Simulation summary

compound, space group, system, functional, remark, result, experimental value
In2GeSiO7, #8, (001) in-plane biaxial strain of +1.6%, MACE-MPA-0 (machine-learned potential), -, total energy per atom referenced to zero strain 3.351 meV atom⁻¹; ⟨σ_∥⟩ (tension positive) 2.589 GPa, -
4H-SiC, P63mc, +1.6% biaxial strain in the (11-20) plane, PET-OMAD-S (machine-learned potential), -, atomic volume 10.6 Å³ per atom, unstrained SiC (R3m): volume 10.35 Å³/atom (diffraction)
La2Ag4PbGa, #166, [1-100]–[0001] shear strain: +5.4%, AM05, -, DOS within ~0.2 eV of E_F 0.276 states/eV per atom, -
ordered Ge0.625Si0.375, #156, -, CHGNet 0.3.0 (machine-learned potential), -, atomic volume 22.5 Å³ per atom, -
Te (tellurium), #221, -, DFT-LDA, -, DOS within ~0.2 eV of E_F 0.545 states/eV per atom; Fermi-surface average of v_F 16.12 10⁵ m/s, -
HfMoN2, P-3m1, "+3% biaxial strain in the (0001) plane, other dimensions held", DFT (PBE), doubtful, DOS within ~0.2 eV of E_F 0.360 states/eV per atom; Fermi-surface average of v_F 3.267 10⁵ m/s, -
α-SnO, P4/nmm, -1% biaxial strain in the (001) plane, rVV10, -, strain component in the direction normal to (001) 1.004 %, -
CSi9, I-4m2, -, DFT (PBEsol), -, atomic volume 17.8 Å³ per atom, -